Calculated properties

Crystal	Symmetry	System	Functional	Remark	Volume [A^3/atom]	measured
TaCo6Ag5	Cmmm	-	DFT (r2SCAN)	-	14.4	-
IrSeBr	#59	-	DFT-LDA	-	22.4	-
MgCd2Zn3S6	#156	P3m1 ordered phase, 14% dissimilar pairs	hybrid DFT (HSE06)	-	22.0	-
C18H16Se2	#14	-	rVV10	-	10.2	-
Zr2PdCu	#123	[110] axis strained uniaxially by -1%	EAM (force field)	doubtful: it relaxed to a cell whose proportions differ from the given one's by over 8%	18.0	-
Na3AsS4	#31	-	PET-MAD-S 1.6 (machine-learned potential)	-	27.0	-
Ti2Pt3	#63	[001] axis strained uniaxially by +0.8%	PET-MAD-S 1.6 (machine-learned potential)	-	15.8	-
Ti2TaRu3	Cmmm	-	DFT (r2SCAN)	-	14.9	-
Rh2CoNiAl4	#99	-	DFT (PBEsol)	-	12.3	-
MnS5F	C2	-	rev-vdW-DF2	-	19.5	-
Zr3Sb4	#139	-	PET-OMAD-S (machine-learned potential)	-	22.6	-
AgCa2AlTe4	#121	-	DFT (r2SCAN)	-	37.3	-
Co2Ni12CuAg	#65	-	DFT (PBEsol)	-	10.8	-
C11H15CuCl2N2O2	#1	-	rVV10	doubtful: the cell isn't fully relaxed	9.7	-
ordered Si0.3Ge0.7	#119	[100] axis strained uniaxially by +0.8%	Tersoff (force field)	-	21.9	-
MoReIrGe	#216	-	rSCAN	-	14.7	-
Ba2Ga3Al4Ge	#115	biaxial ε∥ = +1.5%, (001) plane	PET-MAD-S 1.6 (machine-learned potential)	-	23.2	-
pyrite-type PtN2	-	biaxial ε∥ = -1.5%, (111) plane	DFT (PBEsol)	-	9.1	-
KMgBiCl6	#149	at 3 GPa	DFT (r2SCAN)	-	26.4	-
LaMoN3	#11	biaxial ε∥ = +2%, (001) plane	GAM	-	17.6	-
ZrSi2	#63	[100] axis strained uniaxially by +2.25%	MACE-MPA-0 (machine-learned potential)	-	16.9	unstrained ZrSi2 (Cmcm): volume 16.71 Å³/atom (diffraction)
CdZr3S	#63	-	DFT (PBEsol)	-	20.3	-
Pd2Cu2Sn	#12	biaxial ε∥ = +2%, (001) plane	DFT (PBEsol)	-	14.6	-
Ti2CoCu	#139	-	PET-OMat-S (machine-learned potential)	-	13.9	-
Co3PtGe4	C2/m	-	DFT (r2SCAN)	-	13.8	-
Pb3CdSe4	#38	-	r²SCAN+rVV10	-	27.5	-
LaPdPtGe2	#5	-	MACE-MPA-0 (machine-learned potential)	doubtful: it relaxed to a cell whose proportions differ from the given one's by over 8%	19.7	-
CsTlZn2P2	#164	-	DFT (r2SCAN)	-	25.9	-
Au3Cu2	#166	-	DFT (PBEsol)	-	15.1	-
YSb2O4Cl	P4/mmm	-	DFT (r2SCAN)	-	15.6	-
K2CaTa2O7	#139	-	DFT (PBEsol)	-	14.1	-
TaRu	P4/mmm	at 8 GPa	DFT (PBEsol)	-	15.1	TaRu (P4/mmm) at ambient pressure: volume 15.96 Å³/atom (diffraction)